1. AuAg2 (C2/m), -0.75% biaxial strain in the (001) plane: EAM (force field) (remark: without LO-TO splitting) ω_max(Γ) 170 cm-1
2. WAlO4 (C2/m), +4.5% shear strain between [100] and [010]: r2SCAN (remark: without LO-TO splitting) ω_max(Γ) 897 cm-1
3. ordered Sn₀.₅Ge₀.₅ (P3m1), 4.5 GPa: PET-OMat-S (machine-learned potential) (remark: without LO-TO splitting) ω_max(Γ) 247 cm-1
4. Pb3Bi2S6 (R-3m): rVV10 (remark: without LO-TO splitting) ω_max(Γ) 237 cm-1
5. ordered Zn₀.₅Hg₀.₅Se (Cm): Stillinger-Weber (force field) (remark: without LO-TO splitting) ω_max(Γ) 313 cm-1
6. InGaBi₂S₂ (Cm), [001]–[010] shear strain: +3.38%: SevenNet-0+D3(BJ) (machine-learned potential) (remark: without LO-TO splitting) ω_max(Γ) 278 cm-1
7. c-Zr3N4 (I-43d), -2% biaxial strain in the (001) plane: PET-OMat-S (machine-learned potential) (remark: without LO-TO splitting) ω_max(Γ) 660 cm-1
8. LiH (R3m), -3% equibiaxial strain in (0001): r2SCAN (remark: without LO-TO splitting) ω_max(Γ) 1208 cm-1; vs measured: unstrained LiH (Fm-3m): highest zone-centre phonon = 590.4 cm⁻¹ (zone-centre TO phonon)